First-principles data

PET-OMat-S (machine-learned potential) gives Pb4Cd2S3Se3 (C2/m, no. 12) (+2.25% uniaxial strain along [010]) (remark: without LO-TO splitting) a maximum zone-center phonon frequency (no LO-TO splitting) of 198 cm^-1. PET-MAD-S 1.6 (machine-learned potential) gives CdZn4Se5 (R3m) (remark: without LO-TO splitting) a maximum zone-center phonon frequency (no LO-TO splitting) of 239 cm^-1. HSE06 hybrid DFT predicts that the Mg-Co compound Mg5Co (P4/mmm, no. 123) (remark: without LO-TO splitting) has a maximum zone-center phonon frequency (no LO-TO splitting) of 337 cm^-1. HSE06 hybrid DFT predicts that Au3Cu (I4/mmm) (remark: without LO-TO splitting) has a maximum zone-center phonon frequency (no LO-TO splitting) of 152 cm^-1. DFT (PBEsol) predicts that MgNi2In (P63/mmc) (remark: without LO-TO splitting) has a maximum zone-center phonon frequency (no LO-TO splitting) of 320 cm^-1. PBEsol+D3(BJ) predicts that BCl3 (P63/m) (at 2 GPa) (remark: without LO-TO splitting) has a maximum zone-center phonon frequency (no LO-TO splitting) of 933 cm^-1. DFT (PBEsol) gives In2GaAlP4 (Cm) (remark: without LO-TO splitting) a maximum zone-center phonon frequency (no LO-TO splitting) of 420 cm^-1. PET-OMAD-S (machine-learned potential) predicts that hafnium titanium sulfide (Hf3TiS8) (C2/m, no. 12) (remark: without LO-TO splitting) has a maximum zone-center phonon frequency (no LO-TO splitting) of 405 cm^-1. PET-OMat-S (machine-learned potential) gives the Ca-Ni-Cu compound CaNiCu2 (R3m, no. 160) (remark: without LO-TO splitting) a maximum zone-center phonon frequency (no LO-TO splitting) of 257 cm^-1. rVV10 gives Ge2TiCl8 (C2/m, no. 12) (remark: without LO-TO splitting) a maximum zone-center phonon frequency (no LO-TO splitting) of 316 cm^-1. DFT (PBEsol) gives the Sr-Ag-Al compound Sr2Ag2Al (Immm, no. 71) (remark: without LO-TO splitting) a maximum zone-center phonon frequency (no LO-TO splitting) of 233 cm^-1. HSE06 hybrid DFT predicts that cadmium mercury zinc telluride (CdHg2ZnTe4) (P-4m2, no. 115) (+2% biaxial strain in the (110) plane, other dimensions held) (remark: without LO-TO splitting) has a maximum zone-center phonon frequency (no LO-TO splitting) of 166 cm^-1. r2SCAN meta-GGA gives SrScSb (I4/mmm) (remark: without LO-TO splitting) a maximum zone-center phonon frequency (no LO-TO splitting) of 218 cm^-1. When unstrained GaSe0.5S0.5 (alloy, layered hexagonal, P63/mmc) is measured, the highest zone-centre phonon is 340 cm⁻¹ (Raman spectroscopy). r2SCAN+D3(BJ) gives Ga2SeS (P3m1, no. 156) (+1% uniaxial strain along [1-100]) (remark: without LO-TO splitting) a maximum zone-center phonon frequency (no LO-TO splitting) of 341 cm^-1. r2SCAN meta-GGA predicts that AlB4N5 (I-4) (remark: without LO-TO splitting) has a maximum zone-center phonon frequency (no LO-TO splitting) of 1050 cm^-1. PET-OMat-S (machine-learned potential) predicts that Al4In3Ga (P4/mmm) (remark: doubtful: it relaxed to a cell whose proportions differ from the given one's by over 8%; without LO-TO splitting) has a maximum zone-center phonon frequency (no LO-TO splitting) of 207 cm^-1. DFT (PBEsol) predicts that Ga3Al2P3Sb2 (Imm2, no. 44) (-2% biaxial strain in the (001) plane) (remark: without LO-TO splitting) has a maximum zone-center phonon frequency (no LO-TO splitting) of 422 cm^-1. DFT (PBEsol) gives YNaO2 (R-3m) (on the lattice of YCuO2) (remark: without LO-TO splitting) a maximum zone-center phonon frequency (no LO-TO splitting) of 755 cm^-1. PET-OMat-S (machine-learned potential) gives the Ti-Pt compound Ti3Pt (Pm-3n, no. 223) (remark: without LO-TO splitting) a maximum zone-center phonon frequency (no LO-TO splitting) of 328 cm^-1. HSE06 hybrid DFT predicts that Pt3CuAl2 (P4/mmm) (remark: without LO-TO splitting) has a maximum zone-center phonon frequency (no LO-TO splitting) of 320 cm^-1. r2SCAN meta-GGA gives ZnMg3S3Se (R3m, no. 160) (+1.5% biaxial strain in the (11-20) plane, other dimensions held) (remark: without LO-TO splitting) a maximum zone-center phonon frequency (no LO-TO splitting) of 384 cm^-1. DFT (PBEsol) gives Mg2Ge3S3Se2 (R-3m) (remark: without LO-TO splitting) a maximum zone-center phonon frequency (no LO-TO splitting) of 319 cm^-1. HSE06 hybrid DFT predicts that Rb2AsF5 (I4mm) (remark: without LO-TO splitting) has a maximum zone-center phonon frequency (no LO-TO splitting) of 627 cm^-1. DFT (PBEsol) gives the Ti-Ta-W-Al compound TiTaWAl (P4mm, no. 99) (remark: without LO-TO splitting) a maximum zone-center phonon frequency (no LO-TO splitting) of 311 cm^-1. In experiments on BeO (bromellite, P63mc), the highest zone-centre phonon is 1097 cm⁻¹ (Raman). Tersoff (force field) predicts that beta-BeO (remark: without LO-TO splitting) has a maximum zone-center phonon frequency (no LO-TO splitting) of 1984 cm^-1. r2SCAN meta-GGA gives the Ca-Nb-Os-Ga compound CaNbOsGa (F-43m, no. 216) (remark: without LO-TO splitting) a maximum zone-center phonon frequency (no LO-TO splitting) of 283 cm^-1. HSE06 hybrid DFT gives cubic perovskite CaSnO3 (Pm-3m) (remark: without LO-TO splitting) a maximum zone-center phonon frequency (no LO-TO splitting) of 755 cm^-1. SevenNet-l3i5 (machine-learned potential) predicts that Au2ZnSiO4 (I-4, no. 82) (on the lattice of Ag2ZnSiO4) (remark: without LO-TO splitting) has a maximum zone-center phonon frequency (no LO-TO splitting) of 854 cm^-1. DFT (PBEsol) gives ZnBe4Se2Te3 (I-4m2, no. 119) (remark: without LO-TO splitting) a maximum zone-center phonon frequency (no LO-TO splitting) of 541 cm^-1. r2SCAN meta-GGA predicts that Cd2Hg4STe5 (P3m1, no. 156) (+1.5% uniaxial strain along [1-100], other dimensions held) (remark: without LO-TO splitting) has a maximum zone-center phonon frequency (no LO-TO splitting) of 259 cm^-1. DFT (PBEsol) predicts that potassium hafnium niobium oxide (K2HfNbO6) (Fm-3m, no. 225) (remark: without LO-TO splitting) has a maximum zone-center phonon frequency (no LO-TO splitting) of 844 cm^-1. r2SCAN meta-GGA gives francium cesium lead fluoride (FrCsPb2F6) (Fm-3m, no. 225) (remark: without LO-TO splitting) a maximum zone-center phonon frequency (no LO-TO splitting) of 426 cm^-1.